DFT results

At the PBE level, hexagonal Na3Sb (space group P63/mmc) (+0.8% biaxial strain in the (0001) plane) shows a V/N of 30.3 A^3/atom. Measurements on unstrained Na3Sb (P63/mmc) find a volume of 29.48 Å³/atom (diffraction). According to PBEsol, Fe3P (space group I-4, #82) has a V/N of 10.7 A^3/atom. At the PBE level, NbHfN2 (space group R-3m, #166) shows an electronic DOS in a window of about ±0.2 eV centered on the Fermi energy of 0.343 states/eV per atom and an average Fermi velocity of 8.223 10⁵ m/s. At the PBEsol level, Ru3AgSi2 (space group P6/mmm, #191) shows a spin polarisation in the vicinity of the Fermi level of -17.39 % and a largest atomic spin magnetic moment of 0.595 μ_B. According to PBEsol, SnAl2O5 (space group Cmcm, #63) (+0.8% biaxial strain parallel to (001)) has a distance from tin to the furthest atom in its first coordination sphere of 2.188 Å and an out-of-plane strain ε_⊥ for the (001) orientation of -0.731 %. At the PBEsol level, half-Heusler NiLuSb (space group F-43m, #216) shows a K_0 of 109 GPa. At the vdW-DF-cx level, ZnMgBr2I2 (space group Pmm2) (remark: doubtful) shows a hole effective mass (harmonic mean over directions) of 1.105 m₀. According to SevenNet-l3i5 (machine-learned potential), ordered Sr3Si0.5Ge0.5O (space group Imm2, #44) has a V/N of 26.2 A^3/atom. According to LDA, SnZrPb2O6 (space group R3m, #160) (pressure: 5 GPa) has a volume change of -3.125 %. According to PBEsol, Ni2CuSn (space group P-6m2) has a volumetric mass density of 8.386 g/cc, a ⟨d_NN⟩ of 2.403 Å, a lattice parameter a of 3.739 Å, a cell parameter along the c axis of 4.900 Å and a mean Ni-site bond distance (CN = 8) of 2.475 Å. According to MS2, ReNbTe4 (space group P-6m2, #187) has an electronic DOS in a window of about ±0.2 eV centered on the Fermi energy of 0.799 states/eV per atom. At the PBE+U level, RbGdTa2O7 (space group P4/mmm) shows a largest atomic spin magnetic moment of 6.840 μ_B. According to MACE-MPA-0 (machine-learned potential), 1H-AlCaSi (space group P-6m2, #187) (remark: without LO-TO splitting) has a highest phonon wavenumber at q = 0 (without LO–TO splitting) of 435 1/cm. According to PET-OMAD-S+D3(BJ) (machine-learned potential), anti-litharge CuI (under uniaxial strain of -1% in the [110] direction) (remark: without LO-TO splitting) has a highest phonon wavenumber at q = 0 (without LO–TO splitting) of 178 1/cm. Experimentally, unstrained CuI (F-43m) has a highest zone-centre phonon of 133 cm⁻¹ (single crystal, 80 K, Raman). According to PBE, Zr2VN3 (space group I4/mmm, #139) has a calculated E_g of 0.00 eV. According to r²SCAN+D3(BJ)-ATM, 2H-AlP (under uniaxial strain of +3% in the [1-100] direction) has a calculated E_g of 2.00 eV. When unstrained AlP (phase not stated) is measured, the band gap is 2.45 eV (approximate). According to LDA, PtRu2Pd3Si3 (space group Amm2, #38) (+1% biaxial strain parallel to (001)) has an electronic DOS in a window of about ±0.2 eV centered on the Fermi energy of 0.544 states/eV per atom. At the PBE level, Zr2HfN3 (space group P-3m1, #164) shows a V/N of 12.0 A^3/atom. At the PBEsol level, ordered Zr0.5Ti0.5O2 (space group P2/c, #13) (+2.4% (001) biaxial strain, out-of-plane dimension fixed) shows a ⟨d_NN⟩ of 1.991 Å, a shortest Zr–neighbor distance in the first coordination shell of 2.089 Å and a distance from zirconium to the furthest atom in its first coordination sphere of 2.124 Å. At the PBEsol level, Rb2Se (space group Fm-3m) (on the lattice of Rb2S) shows a lowest Γ-point phonon frequency excluding acoustic modes (imaginary reported as negative) of 89.89 1/cm, a mean high-frequency relative permittivity of 3.477, a n_∞ (orientational average) of 1.865 and an extraordinary minus ordinary refractive index of 0.000. According to r2SCAN, YK2Te2F (space group Cmmm, #65) has a calculated E_g of 1.30 eV. According to CHGNet 0.3.0 (machine-learned potential), Ni3RuSi4 (space group Pm, #6) (+1% biaxial strain parallel to (001)) has a V/N of 12.7 A^3/atom. At the LDA+SOC level, Cd2Ga2O5 (space group P-3m1) (at 2 GPa) shows a calculated min. direct gap of 0.800 eV. At the PBE+U level, MnBiS2Cl (space group C2/m) shows a largest atomic spin magnetic moment of 4.550 μ_B. At the PBE+U level, Gd2GeMoO8 (space group I-4, #82) shows a lattice parameter a of 5.189 Å and a cell parameter along the c axis of 11.32 Å. According to PBEsol, TiMoCN (space group Pm, #6) has an electronic DOS in a window of about ±0.4 eV centered on the Fermi energy of 0.334 states/eV per atom. According to PBEsol, Ru2WTi (space group P4/mmm, #123) has a volumetric mass density of 12.58 g/cc, a ⟨d_NN⟩ of 2.623 Å, a lattice parameter a of 2.955 Å, a cell parameter along the c axis of 6.558 Å and a mean W-site bond distance (CN = 14) of 2.870 Å. At the PBE level, B1 CdO shows a longitudinal wave speed c_L in a polycrystal of 4.878 km/s, a transverse elastic wave velocity in the polycrystal of 2.366 km/s and a Debye temperature from elastic constants of 331.2 K. As measured, CdO (Fm-3m) has a Debye temperature of 450 K. According to GW (G0W0@PBE), GaScO3 (space group R32, #155) (fixed InGaO3 cell) has a calculated E_g of 4.66 eV. At the r²SCAN+rVV10 level, LiSbO2 (space group P3m1) (remark: doubtful: it relaxed to a cell whose proportions differ from the given one's by over 8%) shows a hole effective mass (harmonic mean over directions) of 1.497 m₀. At the WC level, SnAgNi2 (space group Fm-3m, #225) (under uniaxial strain of +3% in the [111] direction) shows an electronic DOS in a window of about ±0.2 eV centered on the Fermi energy of 0.553 states/eV per atom and an average Fermi velocity of 6.250 10⁵ m/s. According to PBEsol, a two-dimensional crystal of GeBiSbS4 has a ⟨d_NN⟩ of 2.656 Å, a geometric thickness (center to center of the outermost atoms) of 9.881 Å, a lattice parameter a of 3.855 Å and a mean first-shell distance at the S site of 2.780 Å.